Computed values

When the (001) magnesium tantalate surface (P42/mnm, #136) (slab thickness = 18.4 Å) is calculated with RPBE, the E_vac − E_CBM is 4.50 eV.
Experimentally, the (100) surface of Ga2O3 (C2/m) has an electron affinity of 4 eV (single crystal, (100) face, photoemission spectroscopy). We ran DFT (PBE) on the (100) surface of β-Ga2O3 (C2/m) (17.9 Å film) and found that its E_vac − E_CBM is 4.73 eV.